When rutile GeO2 (P42/mnm) is calculated with MACE-MPA-0 (machine-learned potential), the lowest optical phonon frequency at Γ (imaginary shown as negative) is 159.8 cm⁻¹.
When hexagonal LaBr₃ is calculated with r2SCAN, the cell parameter a is 8.068 Å, the lattice parameter c is 4.507 Å, the crystal density is 4.949 g/cc and the mean nearest-neighbour distance is 3.101 Å. As measured, LaBr3 (P63/m) has a = 7.965, c = 4.512 Å and a density of 5.1 g/cm³ (hexagonal, 298 K).
We ran GLLB-SC on ordered Cd₀.₅Zn₀.₅S (P-4m2, no. 115) (+2% uniaxial strain along [110], other dimensions held) and found that its average electron effective mass is 0.19 m_0.
We ran LAK on Zn₂BiBr (P3m1, no. 156) and found that its DOS within ~0.2 eV of EF is 0.165 states/eV per atom and its mean magnitude of the group velocity on the Fermi surface is 4.109 10⁵ m/s.
We ran revPBE on L12 MnPt₃ (Pm-3m, no. 221) and found that its net spin moment is 1.1 Bohr magnetons per atom. When MnPt3 (Pm-3m) is measured, the saturation moment per atom is 1.01 μB (Cu3Au type, 0 K, ordered state).
We ran PBE on Ga₃PAs₂ (P3m1, no. 156) (-1.5% biaxial strain in the (0001) plane) and found that its cell parameter a is 3.945 Å, its lattice parameter c is 9.872 Å, its crystal density is 4.866 g/cc, its mean nearest-neighbour distance is 2.416 Å, its smallest first-neighbour distance of gallium is 2.385 Å and its longest Ga–neighbour distance in the first coordination sphere is 2.483 Å.
We ran PET-OMat-S (machine-learned potential) on CsSrBr₃ (P1, no. 1) (at 1 GPa) and found that its V/N is 42 Å3/atom.
We ran PBE0@PBE on CaYGaO₄ (I4mm, no. 107) and found that its calculated minimum vertical band gap is 6.572 eV.
When SnSi₅C₆ (Cm, no. 8) is calculated with HSE06@PBE, the calculated minimum vertical band gap is 2.101 eV.
We ran MACE-MPA-0 (machine-learned potential) on BaSr₂Ta₃O₉ (P4/mmm, no. 123) and found that its V/N is 14 Å3/atom.
When InBNAs (R3m, no. 160) (at 2 GPa) is calculated with LDA, the DOS within ~0.2 eV of EF is 0.174 states/eV per atom.
When NbMoS₄ (R3m, no. 160) is calculated with PBE+D3(BJ), the heat of formation is -1.1 eV/atom.
We ran r2SCAN on ZnSiN₂ (R3m, no. 160) (at 10 GPa) and found that its V/N is 10 Å3/atom.
When LaMn₄Ga₈ (I4/mmm, no. 139) is calculated with PBEsol, the net spin moment is 0.7 Bohr magnetons per atom.
We ran MACE-MPA-0 (machine-learned potential) on Sr₃Ti₂PbO₉ (P4/mmm, no. 123) and found that its heat of formation is -2.7 eV/atom.
When wurtzite InSb (+3.6% uniaxial strain along [11-20]) is calculated with revPBE, the lowest optical phonon frequency at Γ (imaginary shown as negative) is 29.51 cm⁻¹.
When a 2D slab of Bi₂Te₃ (+1% biaxial strain in its plane) is calculated with PBE, the ionization energy is 5.5 eV.
We ran PBEsol on CaAlGe (P-6m2, no. 187) (remark: without LO-TO splitting) and found that its maximum zone-center phonon frequency (no LO-TO splitting) is 375 cm⁻¹.
When TaMoRhCo (Pmmm, no. 47) (at 7.5 GPa) is calculated with WC, the DOS within ~0.2 eV of EF is 0.855 states/eV per atom and the mean magnitude of the group velocity on the Fermi surface is 4.862 10⁵ m/s.
When ordered Sc₀.₅In₀.₂₅Al₀.₂₅N (Pmmm, no. 47) (-0.75% biaxial strain in the (001) plane) is calculated with PBEsol, the hole effective mass (harmonic mean over directions) is 0.320 m_0, the strain energy Es is 1.852 meV per atom and the mean in-plane normal stress in the tension-positive convention is -3.438 GPa.
We ran optB88-vdW on In₂CdSnO₄ (P4mm, no. 99) (remark: doubtful: it includes the strain energy of another functional's geometry) and found that its heat of formation is -1.1 eV/atom.
We ran PBEsol on AgNa4Cl5 (Immm) (-3% biaxial strain in the (001) plane) and found that its V/N is 21 Å3/atom.
When ordered W₀.₂₅Mo₀.₇₅Te₂ (Pm, no. 6) (at 4 GPa) is calculated with PBE+D3(BJ), the longest W–neighbour distance in the first coordination sphere is 2.839 Å and the ΔV/V is -5.999 %.
When K₃MoF₆ (Fm-3m, no. 225) (at 5 GPa) is calculated with LDA, the highest spin moment of any atom is 2.290 μ_B.
When K₂CoVF₈ (Cmme, no. 67) is calculated with PBE+U, the highest spin moment of any atom is 2.770 μ_B.
When β-GaN is calculated with HSE06, the calculated minimum vertical band gap is 2.587 eV. Experiment gives it a band gap of 3.3 eV (zincblende, 0 K).
We ran PBE+D3(BJ) on WSeTe (P6₃mc, no. 186) (+1.5% biaxial strain in the (0001) plane) and found that its calculated minimum vertical band gap is 1.209 eV.
We ran PBEsol on Pb₃LaTa₃O₁₂ (R3m, no. 160) and found that its average electron effective mass is 0.70 m_0.
We ran PBEsol on Ga6P5As (P-4m2) (+1% uniaxial strain along [100], other dimensions held) (remark: doubtful) and found that its average electron effective mass is 0.32 m_0.
We ran PBEsol on AlInCO (R3m, no. 160) (at 20 GPa) and found that its DOS within ~0.2 eV of EF is 0.208 states/eV per atom.
When ordered AsSbSe₁.₅Te₁.₅ (C2/m, no. 12) is calculated with SCAN, the calculated energy gap is 0.0 eV.
We ran PBE+D3(BJ) on CuO (P6₃/mmc, no. 194) (+2% biaxial strain in the (0001) plane) and found that its V/N is 13 Å3/atom. In the lab, unstrained CuO (C2/c) shows a volume of 10.13 Å³/atom (diffraction).